Experiment gives ZnTe (F-43m) an ionisation energy of 5.79 eV. With DFT (PBE), we obtain for the (11-20) facet of hexagonal zinc telluride (P63mc, No. 186) (film 8.7 angstroms in thickness) an ionization potential of 5.4 eV.
With PBE+D3(BJ), we obtain for a sheet of alpha-HgI2 (P42/nmc) (1 layer) an ionization potential of 6.1 eV.
With r2SCAN meta-GGA, we obtain for the (1 0 0) facet of titanium orthosilicate (C2/m, No. 12) (film 13.3 angstroms in thickness) an ionization potential of 6.0 eV.
Measurements on In2O3 (Ia-3) find an ionisation energy of 8.15 eV. Calculations on the (0001) surface of corundum-type In2O3 (R-3c) (9.7 Å film) with DFT (PBEsol) yield an ionization potential of 6.6 eV.
Calculations on the (1 0 0) facet of Na6PbO5 (I4mm, No. 107) (film 11.7 angstroms in thickness) with r2SCAN meta-GGA yield an ionization potential of 3.7 eV.
As measured, CeO2 (Fm-3m) has an ionisation energy of 7.55 eV (film, (111) face, photoelectron spectroscopy). Calculations on the (111) surface of ceria (CeO2) (Fm-3m) (6.3 Å film) with PBE+D3(BJ) yield an ionization potential of 6.3 eV.
With DFT (PBE), we obtain for the (11-20) facet of trigonal lithium metaniobate (film 7.7 angstroms in thickness) an ionization potential of 7.3 eV.
With DFT (PBEsol), we obtain for the (11-20) facet of In3NAs2 (P3m1, No. 156) (film 8.1 angstroms in thickness) an ionization potential of 5.1 eV.
With PBE+D4, we obtain for the (0 1 0) facet of GaAl2As3 (Imm2, No. 44) (film 18.1 angstroms in thickness) an ionization potential of 5.0 eV.
With r2SCAN+rVV10, we obtain for the (11-20) facet of wurtzite cadmium monoxide (P63mc, No. 186) (film 7.3 angstroms in thickness) an ionization potential of 6.1 eV.
Calculations on the (1 1 0) facet of rock-salt calcium monotelluride (film 11.1 angstroms in thickness) with DFT (PBEsol) yield an ionization potential of 4.2 eV.
Experimentally, SrF2 (Fm-3m) has an ionisation energy of 10.96 eV (printed as work function, Fermi energy plus half the gap). Calculations on the (1 1 0) facet of fluorite strontium difluoride (Fm-3m, No. 225) (film 12.0 angstroms in thickness) with DFT-LDA yield an ionization potential of 6.8 eV.
Calculations on the (11-20) facet of LaAgF4 (R-3m, No. 166) (film 4.1 angstroms in thickness) with DFT (PBEsol) yield an ionization potential of 6.7 eV.
With DFT-LDA, we obtain for the (11-20) surface of Cd2Zn3S3Se2 (R3m) (6.0 Å film) an ionization potential of 6.1 eV.
Calculations on a sheet of 6H-CdI2 (P-3m1) (1 layer) with PBE+D3(BJ) yield an ionization potential of 6.3 eV.
With DFT (PBEsol), we obtain for a sheet of Si3H (with Br for the outermost H) an ionization potential of 5.3 eV.